Task: estimate the MACE-MPA-0 (machine-learned potential) result for Zr4B2TeSe (P-6m2).
Answer: lowest q = 0 optical phonon frequency ν_opt (minus sign if imaginary) 90.04 cm^-1

Task: estimate the GAM result for Co2Al2PbSi (Imma).
Answer: formation energy 0.1 eV/atom

Q: What does BEEF-vdW give for Rb4ClBr3 (Pm-3m) (-2.4% uniaxial strain along [110])?
A: The energy relative to the unstrained structure is 1.145 meV per atom and the σ (uniaxial, tension positive) is -0.324 GPa.

Q: What does PBEsol give for In3Al3NP5 (P3m1) (under 3 GPa)?
A: The cell volume per atom is 20 Å3/atom.

When unstrained Ba2CaWO6 (I4/m) is measured, the band gap is 3.6 eV (powder, diffuse reflectance).
Q: What does r2SCAN give for Ba2CaWO6 (C2/m) (+2% uniaxial strain along [001])?
A: The calculated lowest direct band-gap energy E_dir is 3.343 eV.

Q: What does HSE06 give for Hf5TiS6 (P-62m) ((0001) biaxial strain, ε = -1%)?
A: The calculated electronic band gap is 0.0 eV.

Task: estimate the HSE06 result for YNiB2 (Amm2) (ε_[100] = +1.5%, uniaxial).
Answer: lowest q = 0 optical phonon frequency ν_opt (minus sign if imaginary) 140.5 cm^-1

Task: estimate the HSE06 result for CrB-type YGe.
Answer: cell volume per atom 23 Å3/atom

Task: estimate the PBEsol result for Y3Te2Se (P-3m1) (remark: without LO-TO splitting).
Answer: highest phonon wavenumber at q = 0 (without LO–TO splitting) 208 cm^-1

Q: What does MACE-MPA-0 (machine-learned potential) give for Mg4Au4Al3Ga (P-43m) (remark: without LO-TO splitting)?
A: The highest phonon wavenumber at q = 0 (without LO–TO splitting) is 262 cm^-1.

Task: estimate the HSE06 result for ZrV2N (P4/nmm).
Answer: cell volume per atom 13 Å3/atom

Task: estimate the EAM (force field) result for WPt4Al3 (P4/mmm) (remark: doubtful: it relaxed to a cell whose proportions differ from the given one's by over 8%).
Answer: bulk modulus 181 GPa